Task: estimate the r2SCAN result for C2Nb3S (No. 160).
Answer: net moment 0.00 μB/atom

Task: estimate the r2SCAN result for HHf4Ta3 (No. 119).
Answer: volume 18.3 Å³/atom

Task: estimate the r2SCAN+rVV10 result for KHgBi (P63/mmc).
Answer: density 6.98 g/cm³, energy above competing phases -1 meV/atom, cohesive energy 1.76 eV/atom and states at Fermi level 0.06 per eV per atom

Q: What does r2SCAN give for CNV2 (No. 194)?
A: The volume is 8.8 Å³/atom.

Q: What does optB86b-vdW give for Tl5BiO4 (P2/m)?
A: The density is 10.23 g/cm³ and the energy above competing phases is 69 meV/atom.

In the lab, I2NbO (C2) shows an optical gap of 1.74 eV (nanostructure, 100 nm, optical absorption).
Task: estimate the HSE06 result for I2NbO (No. 2).
Answer: calculated band gap 1.68 eV

Task: estimate the r2SCAN+rVV10 with independent particles and HSE06's gap, at 589 nm result for Br6Cs2GaSc (No. 225).
Answer: birefringence at 589 nm, if that lies below the direct gap 0.000 and refractive index at 589 nm, if that lies below the direct gap 2.03

Task: estimate the r2SCAN result for CoSbTe (Pmn21).
Answer: width of the hyperbolic range of photon energy 0.07 eV, chroma C* 1, lightness L* 77, redness a* 0.00, yellowness b* -1 and least plasma energy over polarisations 1.43 eV

Task: estimate the r2SCAN result for FH3O7Sc4 (No. 8).
Answer: volume 10.1 Å³/atom

Q: What does r2SCAN+rVV10 give for BaBr6ScTl (No. 7)?
A: The volume is 32.1 Å³/atom.

Task: estimate the r2SCANh result for AlTi2 (No. 139).
Answer: density 4.13 g/cm³

Q: What does HSE06 give for BiRbS2 (No. 166)?
A: The calculated least direct gap is 2.45 eV.

Task: estimate the r2SCAN+rVV10 result for AlF6KNa2 (No. 225).
Answer: calculated band gap 6.15 eV

Q: What does r2SCAN+rVV10 give for CaNaSe3Y (No. 44)?
A: The mean electron mass is 0.44 m_e.

Task: estimate the r2SCAN result for LaPd2H2 (P6/mmm).
Answer: volume 14.1 Å³/atom

Measurements on AlNa3P2 (Ibam) find a volume of 22.63 Å³/atom (diffraction).
Q: What does r2SCAN+rVV10 give for AlNa3P2 (No. 72)?
A: The volume is 22.0 Å³/atom.

Task: estimate the Boltzmann equation in PET-MAD, on a structure that the potential relaxed and DFT didn't result for Cs2O2SbTa (No. 36) (temperature: 300).
Answer: share of the lattice thermal conductivity that is tunnelling between modes at 300 K by the Boltzmann equation in a learned potential 17 %, share of the heat-carrying phonons' scattering that is by four-phonon collisions at 300 K by the Boltzmann equation in a learned potential 27 % and free path beyond which half of the heat is carried at 300 K by the Boltzmann equation in a learned potential 7.7 nm

Q: What does r2SCAN give for B2CdCu2O6 (No. 14)?
A: The calculated band gap is 1.42 eV.

Q: What does r2SCAN+D4 with independent particles and HSE06's gap, where absorption reaches 1 per μm give for Cu2Ga3Se4Br3 (Pm) (gap: HSE06, wavelength: 589, thickness: 500)?
A: The photon energy at which absorption reaches 1 per μm is 1.99 eV.

Q: What does a switching path (energies and Berry phases in r2SCAN+rVV10) give for TiO(OH)2 (Amm2)?
A: The ideal switching field is 15.3 MV/cm.

Experimentally, HNaO (Cmcm) has a density of 2.03 g/cm³.
Task: estimate the PBEsol result for HNaO (No. 36).
Answer: density 2.34 g/cm³

Q: What does DD-r2SCANH with spin-orbit coupling give for AlInO6Te (No. 149)?
A: The excess of the least direct gap over the band gap by DD-r2SCANH is 0.14 eV.

Task: estimate the r2SCAN+rVV10 result for Br4ClLaO4 (No. 2).
Answer: net moment 0.00 μB/atom

Q: What does a calculation of the electrons' pair interaction (RPA screening on LDA's bands) give for La2Th (No. 164)?
A: The screened Coulomb repulsion μ is 0.41.